When Li4Zn3CdAs4 in P-43m is calculated with PET-OMAD-S (machine-learned potential), the formation enthalpy is -0.49 eV per atom.

When a neutral Si vacancy defect (next to 4 Si) in Si5C3 in P-43m (Si-rich limit, 32-atom supercell) is calculated with WC (remark: doubtful: it includes the strain energy of another functional's geometry), the E_f is 1.60 eV.

When Si2CGe(110) surface in I-42d (3.5 Å thin film) is calculated with rev-vdW-DF2, the electron affinity χ is 4.39 eV.

We ran PBE0@PBE on t-zirconia(100) surface (14.3 Å thin film) and found that its electron affinity χ is 1.17 eV. As measured, ZrO2 (phase not stated) has an electron affinity of 2.5 eV.

We ran PBE on Bi replacing Ca in cotunnite-type calcium hydride in Pnma (1 out of 8) (remark: doubtful: it includes the strain energy of another functional's geometry) and found that its energy of substitution is 4.53 eV.

We ran MACE-MPA-0 (machine-learned potential) on inverse Heusler Mn2RuSi and found that its mean atomic volume is 12.1 Å^3/atom.

We ran PBE on Mn3As2 in C2/m and found that its magnetization M is 1.16 μ_B/atom. Experimentally, Mn3As2 (C2/m) has a net moment of 0.198 μB/atom (in a field of 10 kOe, at a low temperature, by magnetometry, on a powder).

We ran PBE on In4P2AsSb(010) surface in Cm (6.4 Å thin film) and found that its electron affinity χ is 4.42 eV.

We ran rev-vdW-DF2 on a neutral Nb-on-Al antisite (site 1 of 5) in NbMoAl10 in P312 (36-atom cell) and found that its density of states N(E) averaged over approximately EF ± 0.4 eV is 0.327 states/eV per atom.

We ran r2SCAN on Hf3CoNiSi3 in Cmc21 and found that its theoretical density is 10.20 g/cm3, its mean nearest-neighbour (NN) spacing is 2.434 Å, its a-axis length is 3.807 Å, its cell parameter along the b axis is 9.883 Å, its lattice parameter c is 12.76 Å and its mean separation ⟨d⟩ between cobalt and its 4 closest neighbors is 2.303 Å.

We ran PBEsol on the (100) surface of TiPtSi2 in Pmn21 (7.1 Å film) and found that its density of states N(E) averaged over approximately EF ± 0.2 eV is 0.606 states/eV per atom.

When a neutral Zn vacancy defect (site 1 of 3) in CdHgZn3S5 in Cm (30-atom simulation cell) is calculated with PBEsol (remark: doubtful: the moment doesn't fit the electron count, so bands are partly filled on this k-mesh), the total spin moment ms of the cell is 0.805 μB and the largest on-site spin moment is 0.079 μB.

When the (100) surface of AgPt3Au2 in C2 (7.0 Å film) is calculated with r2SCAN, the density of states N(E) averaged over approximately EF ± 0.2 eV is 0.663 states/eV per atom.

We ran PBE on a neutral Sb vacancy defect in cubic lithium antimonide (Li-rich limit, 32-atom supercell) and found that its E_f is 0.87 eV.

We ran LDA on B20 manganese monosilicide (remark: doubtful: it includes the strain energy of another functional's geometry) and found that its formation enthalpy is -0.49 eV per atom. In the lab, it shows a formation enthalpy of -60.2 kJ/mol.

We ran HSE06@PBE on 2H-LiNbS2 in P63/mmc and found that its calculated largest gap near EF is 1.097 eV and its calculated E_LUMO − E_HOMO is 1.097 eV.

When the (11-20) surface of LiNiOS in R3m (9.1 Å film) is calculated with PBE, the γ_surf is 0.78 J m⁻².

When a two-dimensional (2D) nanosheet of ordered InTe0.25S0.75 is calculated with PBEsol, the enthalpy of mixing from the two-dimensional end members InS and InTe of the same structure type is 6.912 meV atom⁻¹.

When the (11-20) surface of InAlNSb in R3m (5.9 Å film) is calculated with PBE+D3(BJ) (remark: doubtful), the density of states N(E) averaged over approximately EF ± 0.2 eV is 0.159 states/eV per atom.

When Hg3S2Se in Cm is calculated with PBEsol, the minimum distance between any two atoms is 2.533 Å.

When ordered GaP0.4As0.6(100) surface in Imm2 (3.9 Å thin film) is calculated with WC (remark: doubtful: it includes the strain energy of another functional's geometry), the γ_surf is 0.64 J m⁻².

When Sn2Si3CGe4 in Cm is calculated with PBE, the a-axis length is 20.66 Å, the cell parameter along the b axis is 3.903 Å, the lattice parameter c is 5.588 Å, the theoretical density is 4.761 g/cm3, the mean nearest-neighbour (NN) spacing is 2.293 Å and the cell angle beta (conventional cell) is 105.0 °.

We ran PBEsol on CuPt-type In0.5Ga0.5As and found that its a-axis length is 4.153 Å, its lattice parameter c is 20.42 Å, its theoretical density is 5.462 g/cm3, its mean nearest-neighbour (NN) spacing is 2.498 Å and its minimum distance between any two atoms is 2.445 Å.

When YSi2TaO8 in I-4m2 is calculated with PBE, the a-axis length is 6.727 Å, the lattice parameter c is 5.987 Å, the theoretical density is 5.565 g/cm3, the mean nearest-neighbour (NN) spacing is 1.732 Å and the mean separation ⟨d⟩ between silicon and its 4 closest neighbors is 1.645 Å.